Simulation summary

Q: What does MACE-MPA-0 (machine-learned potential) give for ordered In$_{0.5}$AlGa$_{0.5}$O$_{3}$ in Cm?
A: The E$_{f}$ is -2.5 eV/atom.

Q: What does WC give for IrTe2 in C2/m?
A: The theoretical bandgap is 0.0 eV.
Experimentally, IrTe2 (C2/m) has a band gap of 0 eV (a metal, no gap).